Simulation summary

Formula	Symmetry	Case	Method	Remark	Result	lab value
Ga4Se3S3	P1	-	PBE+D4	doubtful: it includes the strain energy of another functional's geometry	alloy formation enthalpy from the Cc parent compounds Ga₂Se₃ and Ga₂S₃ 8.176 meV atom⁻¹	-
Pt₂SeSTe₂	P3m1	-	DFT (r2SCAN)	doubtful	DOS within ~0.4 eV of EF 0.339 states/eV per atom	-
BiNbO4	P2/c	(010) surface, 5.7 Å film	HSE06@PBE	-	calculated E_gap 4.26 eV	bulk BiNbO4 (Pnna): band gap = 3.08 eV (powder, diffuse reflectance)
vacancy-ordered double perovskite Rb₂SnBr₆	-	(111) surface, d_slab = 6.4 Å	hybrid DFT (HSE06)	-	E_vac − E_VBM 7.30 eV	-
AlWMo	I4mm	-	optB88-vdW	-	DOS within ~0.2 eV of EF 0.786 states/eV per atom; average electron speed at the Fermi level 3.491 10⁵ m/s	-
Janus SnSSe	P3m1	2D sheet, 1L nanosheet	r2SCAN+D3(BJ)	doubtful	E_vac − E_VBM 6.58 eV	-
NbMoS₂Se₂	Pm	2D sheet, 1L nanosheet	PBE+D3(BJ)	-	average distance from each atom to its closest neighbor 2.461 Å; vertical height h between the lowest and highest atoms 3.336 Å; lattice parameter a 3.307 Å; b-axis lattice constant 5.723 Å	-
Ga₂InPAs₂	I4̄m2	(100) surface, d_slab = 8.1 Å	DFT-PBEsol	-	E_vac − E_CBM 4.09 eV	-
WSiC₂	R3m	(112̄0) surface, d_slab = 9.3 Å	DFT-PBEsol	doubtful: it includes the strain energy of another functional's geometry	surface energy 2.20 J/m2	-
orthorhombic PdS₂	-	2D sheet, 1L nanosheet	DFT (r2SCAN)	-	E_vac − E_VBM 5.72 eV	-
PbMgSe₂	R3̄m	(112̄0) surface, d_slab = 4.1 Å	DFT (r2SCAN)	-	E_vac − E_CBM 2.82 eV	-
Hf₂ZrTi₂N₅	C2/m	-	DFT (r2SCAN)	-	lattice parameter a 9.914 Å; b-axis lattice constant 4.442 Å; unit-cell edge length c 7.006 Å	-
LuGa₃	-	(111) surface slab, ~10 Å thick, outermost Ga replaced by In	PBE+D3(BJ)	doubtful	DOS within ~0.2 eV of EF 0.468 states/eV per atom	-
MgHgIn₄S₈	F4̄3m	-	DFT (r2SCAN)	-	ΔHf -0.87 eV per atom	-
WAlN2	P3m1	(11-20) surface, 7.5 Å film	DFT-PBE	-	average distance from each atom to its closest neighbor 1.891 Å; separation of the film's two opposite outermost atomic planes 6.175 Å; smallest interatomic separation 1.823 Å	-
Rb₂KAuO	P4/mmm	-	MACE-MPA-0 (machine-learned potential)	-	ΔHf -0.76 eV per atom	-
HfTiN₂Cl₂	Pmm2	neutral nitrogen vacancy (site 1 of 2), 24-atom supercell	DFT-PBEsol	doubtful: the moment doesn't fit the electron count, so bands are partly filled on this k-mesh	net spin magnetization integrated over the cell 0.537 μ_B; largest atomic spin magnetic moment 0.154 μ_B	-
Pd2GeSi	P21	(100) surface, 14.8 Å film	DFT (r2SCAN)	doubtful: it includes the strain energy of another functional's geometry	surface energy 0.63 J/m2	-
Li₃CaMnN₃	R3̄	antimony-for-calcium substitution, 1 of 4 replaced	DFT-PBEsol	-	net spin magnetization integrated over the cell 1 μ_B; largest atomic spin magnetic moment 2.201 μ_B	-
CoNiSi2	P21	(001) surface, 13.3 Å film	DFT-PBEsol	-	work function Φ 4.83 eV	-
Bi₄Sb₂STe₈	C2/m	2D sheet, layer count 2	r2SCAN+rVV10	-	average distance from each atom to its closest neighbor 3.022 Å; vertical height h between the lowest and highest atoms 17.88 Å; mean layer spacing 10.41 Å	-
ZrTa₄C₅	C2/m	(100) surface, d_slab = 18.3 Å	DFT (r2SCAN)	-	DOS within ~0.2 eV of EF 0.302 states/eV per atom	-
K2BrI	P4/mmm	(110) surface, 5.9 Å film	PBE+rVV10L	-	calculated minimum vertical band gap 3.293 eV	-
Ga2AlSb3	P3m1	(11-20) surface, 4.4 Å film	DFT (LDA)	doubtful: it includes the strain energy of another functional's geometry	surface energy 0.58 J/m2	-
HfZr2TaS8	-	Y substituting for Zr (site 1 of 2) in a sheet, 1 in 4	DFT (r2SCAN)	-	DOS within ~0.4 eV of EF 0.198 states/eV per atom	-
Sc3InN4	I4/mmm	-	optB88-vdW	-	calculated largest Eg near the Fermi energy 0.620 eV; calculated HOMO-LUMO gap 0.620 eV	-
MgZnO₂	R3m	(112̄0) surface, d_slab = 8.2 Å	SevenNet-0 (machine-learned potential)	-	surface energy 1.13 J/m2	-
Al₄P₃As	Cm	(010) surface, d_slab = 7.8 Å	hybrid DFT (HSE06)	-	E_vac − E_VBM 6.15 eV	-
InAs	-	(110) film, about 11 Å thick, with N for the outermost As	DFT-PBEsol	-	average distance from each atom to its closest neighbor 2.367 Å; vertical height h between the lowest and highest atoms 7.298 Å; nearest-neighbour separation between a substitutional atom and the host film 2.128 Å	-
Ga₆TeSe₃S₂	Cm	-	PBE+D3(BJ)	-	ΔHf -0.56 eV per atom	-
TaMoO₄	P2₁/c	(001) surface, d_slab = 5.0 Å	DFT-PBEsol	-	DOS within ~0.2 eV of EF 0.540 states/eV per atom	-
In₂GaSe₃	-	2D sheet	DFT (LDA)	-	E_vac − E_VBM 5.88 eV	-